First-principles data

Task: estimate the DFT (PBE) result for a (110)-oriented surface of Mn3Si in Fm-3m (film thickness 6.0 Å).
Answer: calculated electronic band gap 0.00 eV
In the lab, bulk Mn3Si (Fm-3m) shows a band gap of 0 eV (a metal, no gap).